Calculated properties

monoclinic NaPSe3 (space group C2/m, monoclinic) by GGA-PBEsol -> mean atomic volume 24.9 A^3/atom
theta-aluminium oxide by r²SCAN -> mean atomic volume 9.4 A^3/atom [experiment: volume 9.37 Å³/atom (diffraction)]